First-principles data

polar Pca2₁ phase of Hf0.5Zr0.5O2 with 6.25 cat.% Al and compensating vacancies on 1.56% of O sites, (001) film, in-plane biaxial strain 0%, a single quasi-random Hf15Zr15Al2O63 configuration by DFT (PBEsol) (remark: not checked against measurements) -> lattice constant a 5.230 Å, lattice constant b 5.014 Å, lattice constant c 5.045 Å
GaN:Nd (4.17 cat%), layered hexagonal structure with the layers fixed flat, no applied stress, one SQS realization with cell contents Ga46Nd2N48 by r2SCAN meta-GGA (remark: not checked against measurements) -> lattice constant a 3.337 Å, lattice constant c 4.789 Å
Zr5CuSn3 (space group P63/mcm) by r2SCAN meta-GGA -> lattice constant a 8.650 Å, lattice constant c 5.874 Å; vs experimental value: a = 8.6, c = 5.868 Å (X-ray diffraction)
wurtzite Al0.67Sc0.33N alloyed with Ca and Hf at 8.33% and 8.33% of the cation sites, respectively, no applied stress, one SQS realization with cell contents Al24Sc16Hf4Ca4N48 by DFT (PBEsol) (remark: not checked against measurements) -> lattice constant a 3.404 Å, lattice constant c 4.879 Å
Li2IrGa (space group F-43m) by r2SCAN meta-GGA -> lattice constant a 5.939 Å
Zn/Ta co-doped zinc-blende AlN (4.17% Zn and 2.08% Ta, as fractions of cation sites), no applied stress, one SQS realization with cell contents Al45Zn2TaN48 by DFT (PBEsol) (remark: not checked against measurements) -> lattice constant a 4.395 Å
Al0.67Sc0.33N:Ga (16.7 cat%), layered hexagonal structure with the layers fixed flat, in-plane lattice fixed to that of wurtzite (0001) at +3% biaxial strain, one Al24Sc16Ga8N48 special quasirandom structure by DFT-LDA (remark: not checked against measurements) -> lattice constant a 3.347 Å, lattice constant c 4.367 Å
polar orthorhombic (Pca21) ZrO2 with Mg on 3.12% of the cation sites and W on 3.12% of the cation sites, stress-free, one quasi-random Zr30MgWO64 cell by DFT-LDA (remark: not checked against measurements) -> lattice constant a 5.205 Å, lattice constant b 5.006 Å, lattice constant c 5.025 Å